First-principles data

compound	symmetry	case	method	remark	result	experiment
Cd$_{2}$Co$_{3}$O$_{5}$	No. 119	-	GGA-PBE	-	electronic density of states near the Fermi level (within about 0.2 eV) 0.619 states/eV per atom; spin polarization near E$_{F}$ -63.90 %; largest local magnetic moment (spin contribution) 2.354 μB	-
MnFePd$_{6}$	No. 225	on the lattice of MnFeNi6	GGA-PBE	-	electronic density of states near the Fermi level (within about 0.2 eV) 0.754 states/eV per atom; spin polarization near E$_{F}$ -2.12 %; largest local magnetic moment (spin contribution) 3.255 μB	-
IrNiGeSi	No. 31	+3% shear strain between [010] and [001]	GGA-PBE	-	electronic density of states near the Fermi level (within about 0.2 eV) 0.186 states/eV per atom	-
Bi$_{2}$RuFeO$_{6}$	No. 146	+2.4% biaxial strain in the (0001) plane	r2SCAN meta-GGA	not the ground state	electronic density of states near the Fermi level (within about 0.2 eV) 0.636 states/eV per atom; spin polarization near E$_{F}$ 0.10 %; largest local magnetic moment (spin contribution) 3.740 μB	-
InNbCSn	P3m1	at 0.5 GPa	DFT-LDA	-	electronic density of states near the Fermi level (within about 0.2 eV) 0.480 states/eV per atom; Fermi velocity averaged over the Fermi surface 3.543 10⁵ m/s	-
hcp titanium	-	-	WC	-	electronic density of states near the Fermi level (within about 0.2 eV) 1.063 states/eV per atom; Fermi velocity averaged over the Fermi surface 2.763 10⁵ m/s	-
alpha-ZrCr$_{2}$	-	-	r2SCAN meta-GGA	-	electronic density of states near the Fermi level (within about 0.2 eV) 0.560 states/eV per atom	-
L10 iron platinum	No. 123	-	GGA-PBEsol	-	electronic density of states near the Fermi level (within about 0.2 eV) 0.679 states/eV per atom; Fermi velocity averaged over the Fermi surface 4.997 10⁵ m/s; spin polarization near E$_{F}$ -40.16 %; largest local magnetic moment (spin contribution) 2.976 μB	ordered moment = 2.8 μB (for Fe, by neutron diffraction, on a bulk sample)